Calculated properties

[r2SCAN+rVV10] Ti2CBi [C2/m]: volume = 17.4 Å³/atom
[r²SCAN] LiSr3NH4 [I4/mcm]: volume = 15.0 Å³/atom
[r²SCAN] Nb4O5 [P42/nmc]: volume = 11.9 Å³/atom [experimental value: volume = 11.83 Å³/atom (diffraction)]
[r2SCAN+rVV10] Ba4Sb3 [I-43d]: volume = 40.7 Å³/atom
[r²SCAN] Hf13Ta2WC9N7 [P4/mmm]: volume = 11.8 Å³/atom
[HSEsol] PbAs2O6 [P-31m]: volume = 12.4 Å³/atom
[r²SCAN] KZr2O2N [P-6m2]: volume = 13.4 Å³/atom
[r2SCAN+rVV10] Be7P3ON9 [Pmc21]: volume = 7.7 Å³/atom
[r²SCAN] MgAl3SnN5 [I-4]: volume = 11.7 Å³/atom
[r2SCAN+rVV10] CsGe6Nb24Te24 [P-62m]: volume = 28.4 Å³/atom
[r²SCAN] Y3IrC [Cmcm]: volume = 21.2 Å³/atom
[r2SCAN+rVV10] ZnAl6As4Se4 [F-43m]: volume = 23.4 Å³/atom
[r²SCAN] ZnTeO4 [P2/c]: volume = 11.2 Å³/atom
[r2SCAN+rVV10] AlIrCl6 [R3]: volume = 22.0 Å³/atom
[r²SCAN] Fe3Pd13 [Amm2]: volume = 14.6 Å³/atom
[r²SCAN] Nd2HfBO2N3 [Pnma]: volume = 12.8 Å³/atom
[r2SCAN+D4] Sc2SeSCl2 [P2/c]: volume = 24.1 Å³/atom
[r²SCAN] Ac2NPo [P4/nmm]: volume = 30.7 Å³/atom
[r²SCAN] ordered Ba0.75Sr0.25Al2 [R3m]: volume = 25.1 Å³/atom
[r²SCAN] V2W4B2C5 [P-6m2]: volume = 9.6 Å³/atom
[r²SCAN] Ca2Tl2In2N [P-3m1]: volume = 25.0 Å³/atom
[HSE06+D3] wurtzite MgSe [P63mc]: volume = 25.2 Å³/atom
[r2SCAN+rVV10] α-CdIn2Se4: volume = 28.6 Å³/atom
[r²SCAN] CsMgWN3 [C2221]: volume = 22.9 Å³/atom
[r²SCAN] ErSc4SbAs4 [I4/m]: volume = 22.2 Å³/atom
[r²SCAN] Ni2Pt3Ag2 [I4/mmm]: volume = 14.5 Å³/atom
[r²SCAN] Li2CdGeO4 [I-42m]: volume = 11.5 Å³/atom [experimental value: Li2CdGeO4 (Pmn21): volume = 11.65 Å³/atom (diffraction)]
[r2SCAN+rVV10] B9C2N9 [P1]: volume = 8.8 Å³/atom
[r²SCAN] LaCoN2 [P4/nmm]: volume = 13.0 Å³/atom
[r²SCAN] TiCoSb [P-62m]: volume = 16.1 Å³/atom
[r2SCAN+rVV10] Pb2BiTe4 [R-3m]: volume = 34.6 Å³/atom
[r²SCAN] YTcN2 [Pnma]: volume = 11.7 Å³/atom